- WTi₂C₃ [Amm2, #38]: r²SCAN density of states within about 0.2 eV of the Fermi energy 0.590 states/eV per atom, Drude ħω_p (rms average over x, y and z) 2.877 eV, ⟨ρλ⟩ (orientational average) 17.16 10⁻¹⁶ Ω m²
- TiZrVSe6 [R3], on the lattice of TiZrSnSe6: HSE calculated E_gap 0.00 eV
- Al₄PAsSb₂ [P3m1, #156]: rev-vdW-DF2 average volume per atom 26.0 A^3/atom
- NdIr₂ [Fd-3m, #227]: MACE-MPA-0 (machine-learned potential) average volume per atom 19.0 A^3/atom [lab value: volume = 18.33 Å³/atom (diffraction)]
- IrAl₃ [Cmcm, #63]: GGA-PBEsol calculated E_gap 0.00 eV
- orthorhombic Cu₂GeSe₃ [Imm2, #44]: HSE average volume per atom 21.9 A^3/atom [lab value: Cu2GeSe3 (Cc): volume = 21.48 Å³/atom (293 K, diffraction)]
- In2Ga3BN6 [Pmm2]: PET-MAD-S 1.6 (machine-learned potential) (remark: without LO-TO splitting) ω_max(Γ) 910 cm-1
- TiV₂Si₆ [C222, #21]: LDA density of states within about 0.2 eV of the Fermi energy 0.337 states/eV per atom
- ScNbO4 [C2/m]: HSE calculated E_gap 4.82 eV [lab value: ScNbO4 (monoclinic wolframite-type, P2/c): band gap = 4.8 eV (powder, UV-vis diffuse reflectance)]
- CdHg₃S₂Te₂ [Amm2, #38]: r²SCAN (remark: without LO-TO splitting) ω_max(Γ) 244 cm-1
- Cs2La2SSe3 [P3m1]: OFR2 calculated E_gap 2.31 eV
- Ag2SiSe3 [C2/c], on the lattice of Ag2SiS3: AK13 calculated E_gap 0.83 eV
- Pb3O4 [Pbam]: HSE calculated E_g^dir 2.575 eV
- Cu₂GaGe₃ [P-4m2, #115]: GGA-PBEsol average volume per atom 16.4 A^3/atom
- InAlPAs [R3m, #160], under biaxial strain of -1% in the (0001) plane: r²SCAN wavenumber of the lowest-lying optical phonon at the Brillouin zone centre (negative if imaginary) 64.32 cm-1, Tr(κ_L)/3 at 300 K 39.32 W m-1 K-1, lattice thermal conductivity perpendicular to the c axis at 300 K 41.37 W m-1 K-1, lattice thermal conductivity κ_L along c at 300 K 35.21 W m-1 K-1, isotropic average of the lattice thermal conductivity tensor at 300 K in the absence of isotopic disorder 39.42 W m-1 K-1
- TeO₂ [Pmc2₁, #26]: r2SCAN+D3(BJ) calculated density 5.767 g/cc, nearest-neighbor distance averaged over all atoms 1.876 Å, unit-cell parameter a 5.344 Å, c-axis length 7.820 Å, average distance between Te and its 3 nearest neighbours 1.909 Å [lab value: TeO2 (tetragonal, P41212): density = 5.99 g/cm³ (298 K, X-ray density)]